First-principles data

- monoclinic SnHf2S2Se4 (C2, #5): r2SCAN+SOC calculated energy gap 0.31 eV
- 4H-SnS2 (P63mc, #186), under biaxial strain of +4.5% in the (0001) plane: DD-RSH-CAM calculated energy gap 1.86 eV [measured: unstrained SnS2 (4-layer polytype, P63mc): band gap 2.22 eV (optical absorption)]
- trigonal CdZn2Se2Te (P3m1, #156): HSE12s calculated energy gap 0.84 eV
- monoclinic SrSnHgO2Cl2 (Cm, #8): HSE06 hybrid DFT calculated energy gap 3.33 eV
- hexagonal BaGa2O4 (P6322, #182), cell parameters taken from BaAl2O4: r2SCANh+SOC calculated energy gap 4.57 eV
- thortveitite-type Lu2Si2O7, at a pressure of 12 GPa: PBE0-1/3 calculated energy gap 8.31 eV [measured: Lu2Si2O7 (C2/m) at ambient pressure: optical gap 7.15 eV (10 K, exciton peak in synchrotron VUV luminescence excitation)]
- PbSiCSn (P3m1): DFT (PBEsol) calculated energy gap 0.00 eV
- monoclinic LiSn2I5 (C2, #5), uniaxially strained by +1% along [100]: AM05 calculated energy gap 1.22 eV
- monoclinic ordered GeS1.5Se0.5 (Pm, #6), cell parameters taken from Hf2S3Se: HSE06 hybrid DFT calculated energy gap 1.05 eV
- tetragonal Fr2SnCl4 (I4/mmm, #139), cell parameters taken from Fr2GeCl4: HSE06 hybrid DFT calculated energy gap 1.54 eV
- cubic HfPdAgAl (F-43m, #216): HISS+SOC calculated energy gap 0.00 eV
- trigonal In2AlNAs2 (P3m1, #156), cell parameters taken from In2AlNSb2: rSCAN calculated energy gap 0.00 eV
- SrCa2Zn2 (Cmmm): PBEsol+SOC calculated energy gap 0.00 eV
- post-perovskite MgGeO3, under biaxial strain of +1% in the (010) plane: r2SCAN meta-GGA calculated energy gap 3.48 eV [measured: unstrained MgGeO3 (Pbca): optical gap 5.68 eV (polycrystal, 295 K, diffuse reflectance)]
- orthorhombic NbMo5PtAl (Pmm2, #25): DFT (PBEsol) calculated energy gap 0.00 eV
- trigonal BaSbAsO6 (P312, #149): DFT (PBEsol) calculated energy gap 3.17 eV
- Sr3Ag2Mg2P4 (P-3m1), -2% biaxial strain in the (10-10) plane: optB86b-vdW calculated energy gap 0.15 eV
- monoclinic Mg3Pd6Ag2Au (C2/m, #12): HSE06 hybrid DFT calculated energy gap 0.00 eV
- rhombohedral ordered Sr1.75Ca0.25P (R3m, #160): WC calculated energy gap 0.00 eV
- tetragonal V2Pd (P4/nmm, #129): HSE12+SOC calculated energy gap 0.00 eV
- tetragonal Mg3BN3 (P4/mmm, #123), +2% [001] uniaxial strain, lateral dimensions fixed: WC calculated energy gap 0.41 eV
- trigonal Rb2KI3 (P-3m1, #164): DD-RSH-CAM calculated energy gap 6.41 eV
- tetragonal Na2BiOF5 (I4mm, #107): HSE06 hybrid DFT calculated energy gap 3.80 eV
- cubic ordered Hg0.25Mg0.75Se (P-43m, #215): r2SCAN meta-GGA calculated energy gap 1.84 eV